First-principles data

When ordered Hf0.5Ti0.5N [#5] is calculated with DFT-PBEsol, the cell volume per atom is 10.4 Å3/atom.

When TaNbO4 [Cmmm] is calculated with SevenNet-l3i5 (machine-learned potential), the cell volume per atom is 12.2 Å3/atom.

When PbGeSeS3 [#1] is calculated with PET-MAD-S 1.6 (machine-learned potential), the cell volume per atom is 28.6 Å3/atom.

We ran revPBE on rutile TiO2 [#136] (+2% [001] uniaxial strain) and found that its cell volume per atom is 10.9 Å3/atom. Experiment gives unstrained TiO2 (P42/mnm) a volume of 10.40 Å³/atom (diffraction).

We ran DFT-PBE on Mn2FeNi [#123] (-0.75% [110] uniaxial strain) and found that its cell volume per atom is 11.8 Å3/atom.

When InGaAlAs3 [#156] is calculated with PET-MAD-S 1.6+D3(BJ) (machine-learned potential), the cell volume per atom is 24.3 Å3/atom.

When Sn4GeSi7 [#6] (ε_biax = -1% in the (001) plane) is calculated with GFN1-xTB (tight binding), the cell volume per atom is 24.8 Å3/atom.

When GeTiO4 [#173] is calculated with DFT-PBE, the cell volume per atom is 21.7 Å3/atom.